First-principles data

Formula	Space group	Case	Theory	Remark	Result	measured
CoCuAl2	P4/mmm	+3% uniaxial strain along [001]	PBE	-	a 2.852 angstrom; cell length c 6.189 angstrom; density ρ 5.819 g/cm^3; mean nearest-neighbour (NN) spacing 2.508 angstrom; distance from aluminum to the closest atom in its first coordination shell 2.473 angstrom; longest Al bond length in the first coordination shell 3.326 angstrom	-
Si2GeN4	No. 11	uniaxial [010] strain of +2%, laterally clamped	PBEsol	-	lowest zone-center optical phonon frequency (negative if imaginary) 133.5 cm^-1	-
ordered Ga0.5Al0.5P	No. 115	under biaxial strain of +2% in the (001) plane, other dimensions fixed	LDA	-	strain energy 9.562 meV/atom; ⟨σ∥⟩ (tension positive) 3.651 GPa	-
ZrTa2TiSi4	Pmmm	at 4.5 GPa	PET-OMat-S (machine-learned potential)	-	mean atomic volume 15.7 A^3/atom	-
NiTiSi2	No. 123	-	PET-OMat-S (machine-learned potential)	-	VRH shear modulus G 51.48 GPa; isotropic Young's modulus in the Voigt–Reuss–Hill (VRH) scheme 138.0 GPa; C11 188.1 GPa; C12 138.7 GPa; C13 107.6 GPa; C33 214.1 GPa	-
Ni17La2B3	No. 166	-	PBE	-	a 8.765 angstrom; cell length c 12.21 angstrom	-
Hf2PbBaO6	No. 25	ε_[001] = +0.8%, uniaxial	HSE06@PBE	-	calculated band gap 4.96 eV	-
Sn2GeSiO8	No. 65	-	LDA	-	directionally averaged hole effective mass (harmonic mean) 1.365 mₑ	-
Ni3Pt	R-3m	-	PBEsol	-	mean atomic volume 11.9 A^3/atom	-
NiMnSb6	No. 12	-	PBEsol	-	net spin moment 0.13 μB/atom	-
ordered Mo0.5W0.5O3	No. 38	-1.6% isotropic strain within the (001) plane	HSE06@PBE	-	calculated band gap 3.14 eV	-
ordered Sn0.1Si0.4Ge0.5	No. 82	ε_[001] = -1.6%, uniaxial	GFN1-xTB (tight binding)	-	mean atomic volume 23.7 A^3/atom	-
ordered Sn0.75Si0.25O2	No. 47	+2% isotropic strain within the (010) plane	PBE	-	electron effective mass m* 0.17 mₑ	-
In2Pt	No. 225	-	PBEsol	without LO-TO splitting	ω_max(Γ) 145 cm^-1	-
Bi2ZnO6	No. 136	-	SevenNet-l3i5 (machine-learned potential)	-	C44 42.76 GPa; ν_VRH 0.318	-
alpha-beryllium sulphate	-	ε_[110] = -3%, uniaxial	r2SCAN	-	mean atomic volume 11.3 A^3/atom	unstrained BeSO4 (I-4): volume 11.59 Å³/atom (diffraction)
PbZrSr2O6	No. 38	-	vdW-DF	doubtful: it includes the strain energy of another functional's geometry	ΔEf -2.73 eV per atom	-
copper (Cu)	No. 225	-	PBE+D3	-	DOS within ~0.2 eV of EF 0.298 states/eV per atom; Fermi-surface average of vF 10.93 10⁵ m/s	-
Cr4AlCuS8	No. 216	-	PBEsol	doubtful	DOS within ~0.4 eV of EF 0.134 states/eV per atom; degree of spin polarisation around EF 28.30 %	-
MoNbS3Se	No. 156	under 1.5 GPa	PBE+D3(BJ)	-	DOS within ~0.2 eV of EF 0.446 states/eV per atom	-
AlB2-type vanadium diboride	-	-	PBEsol	-	lowest zone-center optical phonon frequency (negative if imaginary) 487.4 cm^-1	-
ReSSe	No. 187	-	LDA	doubtful: it includes the strain energy of another functional's geometry	ΔEf -0.29 eV per atom	-
manganese(II) selenide (MnSe)	No. 119	-1.2% isotropic strain within the (110) plane	PBE	-	calculated band gap 1.25 eV	unstrained MnSe (NaCl type, Fm-3m): band gap 2.5 eV
Cu3Te2	No. 99	+4.5% isotropic strain within the (001) plane	PBEsol	-	a 4.173 angstrom; cell length c 5.661 angstrom; density ρ 7.508 g/cm^3; mean nearest-neighbour (NN) spacing 2.600 angstrom; distance from copper to the closest atom in its first coordination shell 2.572 angstrom; longest Cu bond length in the first coordination shell 2.957 angstrom	-
ordered Mg0.5Cd0.5S	No. 160	-1% isotropic strain within the (0001) plane	PBEsol	without LO-TO splitting	ω_max(Γ) 339 cm^-1	-
PbMgSSe	Pmm2	-	PBE	-	mean atomic volume 26.5 A^3/atom	-
TaWN2	P-6	-	PBEsol	-	density ρ 14.83 g/cm^3; mean nearest-neighbour (NN) spacing 2.062 angstrom; a 5.138 angstrom; cell length c 5.770 angstrom; mean distance d_avg of the 6 nearest atoms from the W site 2.135 angstrom	-
V2LiNaO4	No. 164	with the lattice vectors of NaLiNb2O4	PBE	-	K0 80 GPa	-
VSSe	-	free-standing 2D crystal, with the lattice vectors of TiSSe	PBEsol	doubtful	DOS within ~0.2 eV of EF 0.437 states/eV per atom; degree of spin polarisation around EF 46.19 %	-
AlIn5As6	No. 156	-	HSE06+D3(BJ)	-	calculated direct gap Eg,dir 0.426 eV	-
H4InNF4	No. 140	-	LDA	-	electron effective mass m* 0.56 mₑ	-
SnPb2S4	No. 40	-	PBE	-	directionally averaged hole effective mass (harmonic mean) 0.953 mₑ	-